DFT results

[MACE-MPA-0 (machine-learned potential)] tetragonal ordered Rb0.5K0.5P3 (I422): wavenumber of the lowest-lying optical phonon at the Brillouin zone centre (negative if imaginary) = -97.51 cm^-1
[r²SCAN] tetragonal Si (I4/mmm): near-Fermi-level density of states (DOS, window half-width ≈ 0.2 eV) = 0.378 states/eV per atom
[HSE06] monoclinic TaAs2 (C2/m), uniaxial [010] strain of +1.5%: calculated band gap Eg = 0.00 eV
[HSE06] orthorhombic Zn3STe2 (C222): calculated minimum vertical band gap = 1.248 eV
[MS-B86bl] hexagonal Pd2Pb (P63/mmc), under biaxial strain of +1% in the (0001) plane (remark: doubtful: the average over energy may be far from the value at the Fermi level itself, and can even change the other way): near-Fermi-level density of states (DOS, window half-width ≈ 0.2 eV) = 0.490 states/eV per atom
[BEEF-vdW] Ta6FeAlGa (P-6), +0.5% uniaxial strain along [0001]: near-Fermi-level density of states (DOS, window half-width ≈ 0.2 eV) = 0.595 states/eV per atom
[HSE06] tetragonal Pb4ZnSe2Te3 (I4mm): calculated minimum vertical band gap = 0.941 eV
[PET-OMat-S (machine-learned potential)] MnCu4Zn5 (P4/mmm): polycrystalline shear modulus in the Voigt-Reuss-Hill approximation = 44.09 GPa, Hill Young's modulus EH = 116.4 GPa, elastic modulus C11 = 158.0 GPa, elastic modulus C12 = 65.34 GPa, elastic modulus C13 = 98.64 GPa, elastic modulus C33 = 127.7 GPa
[PBEsol+U] hexagonal TiO2 (P63/mmc): atomic volume = 24.8 Å³/atom [expt.: TiO2 (P42/mnm): volume 10.41 Å³/atom (diffraction)]
[r²SCAN+D3(BJ)] rock-salt SrO (Fm-3m): electron effective mass = 0.51 mₑ [expt.: electron mass 0.77 m_e (polaron, Hall mobility)]
[SevenNet-0 (machine-learned potential)] monoclinic Ba2SrTi3O9 (Pm): atomic volume = 13.2 Å³/atom
[r²SCAN] orthorhombic W2IrRh3Al2 (Cmmm): atomic volume = 13.9 Å³/atom